{"formula": "triclinic C8H11N4NaO8", "sg": "P-1", "xc": "r2SCAN+rVV10", "V/N [Å³/atom]": 9.0}
{"formula": "tetragonal Sc2Au2Al intermetallic", "sg": "P4/mbm", "xc": "DFT-r2SCAN", "V/N [Å³/atom]": 19.4}
{"formula": "rhombohedral Ag2Al5 intermetallic", "sg": "R-3m", "xc": "DFT-r2SCAN", "V/N [Å³/atom]": 16.3}
{"formula": "orthorhombic BaLa5Zn6 intermetallic", "sg": "Cmmm", "xc": "DFT-r2SCAN", "V/N [Å³/atom]": 27.4}
{"formula": "monoclinic La5Cu2Zn5 intermetallic", "sg": "C2/m", "xc": "DFT-r2SCAN", "V/N [Å³/atom]": 24.6}
{"formula": "orthorhombic barium platinum arsenide BaPt3As", "sg": "Cmcm", "xc": "DFT-r2SCAN", "V/N [Å³/atom]": 20.4}
{"formula": "rhombohedral rubidium barium bismuth oxide RbBa3BiO6", "sg": "R-3c", "xc": "DFT-r2SCAN", "V/N [Å³/atom]": 18.6}
{"formula": "tetragonal ordered Hf0.5Zr0.5Rh2Zn", "sg": "P4/mmm", "xc": "DFT-r2SCAN", "V/N [Å³/atom]": 15.2}
{"formula": "monoclinic Mg2CuGa intermetallic", "sg": "P2_1/m", "xc": "DFT-r2SCAN", "V/N [Å³/atom]": 17.2}
{"formula": "Ti2CrRh", "sg": "P4/mmm", "xc": "DFT-r2SCAN", "V/N [Å³/atom]": 14.4}
{"formula": "orthorhombic ZrNb2Rh5 intermetallic", "sg": "Pbam", "xc": "DFT-r2SCAN", "V/N [Å³/atom]": 15.7}
{"formula": "monoclinic C8H10CdK2N2", "sg": "C2/c", "xc": "r2SCAN+rVV10", "V/N [Å³/atom]": 13.4, "expt.": "volume 14.43 Å³/atom (170 K, diffraction)"}